DFT results

mBJ predicts that IrPTe (Pca2_1, no. 29) (same cell size and shape as IrAsTe) has a theoretical smallest direct gap of 1.640 eV.
HSE06+D3(BJ) predicts that C4F12P2 (P-1, no. 2) (external pressure of 1 GPa) has a lowest optical phonon at the zone centre (negative if imaginary) of 22.61 cm⁻¹.
DFT-PBEsol predicts that La2Ag2SiGa (P3m1, no. 156) (remark: without LO-TO splitting) has a highest zone-center phonon of 262 cm⁻¹.
TPSS gives the sodium hafnium arsenide Na2HfAs2 (P-3m1, no. 164) a formation energy of -0.60 eV per atom.
HISS gives alpha-Ti (P63/mmc) (+1% uniaxial strain along [0001]) a theoretical band gap of 0.00 eV. Measurements on unstrained Ti (P63/mmc) find a band gap of 0 eV (a metal, no gap).
DFT-PBEsol predicts that Hg6SSeTe4 (P3m1, no. 156) has a shear modulus (Hill average) of 13.25 GPa, a Young's modulus (Hill average) of 36.15 GPa, an elastic constant C11 of 62.17 GPa, an elastic constant C12 of 38.24 GPa, an elastic constant C13 of 30.82 GPa and an elastic constant C33 of 75.26 GPa.
DFT-r2SCAN predicts that Cu2Ta3 (P-3m1) has a formation energy of 0.47 eV per atom.
DFT-HSE06 gives Sn3NO4F3 (R3, no. 146) (external pressure of 10 GPa) a lowest optical phonon at the zone centre (negative if imaginary) of 58.89 cm⁻¹.
DFT-PBEsol predicts that ordered Ga0.75Al0.25As0.25Sb0.75 (Pmm2, no. 25) has a lowest optical phonon at the zone centre (negative if imaginary) of 51.03 cm⁻¹, a mean lattice thermal conductivity at 300 K of 20.41 W/(m K) and a mean lattice thermal conductivity at 300 K with a single isotope of each element of 20.73 W/(m K).
DFT-PBEsol gives the Ir-Pt-Cu-Al compound IrPtCuAl (F-43m, no. 216) a lowest optical phonon at the zone centre (negative if imaginary) of 138.4 cm⁻¹, an electron-phonon coupling constant λ of 0.150 and an electrons' mean free path at 300 K of 22.64 nm.
DFT-HSE06 gives the magnesium indium nitride Mg6In2N (Fm-3m, no. 225) a volume of 19.4 Å³ per atom.
DFT-r2SCAN predicts that the copper indium telluride CuInTe2 (I-42d, no. 122) (ε_biax = -1.5% in the (110) plane) has a volume of 29.8 Å³ per atom. Experiment gives unstrained CuInTe2 (I-42d) a volume of 29.33 Å³/atom (diffraction).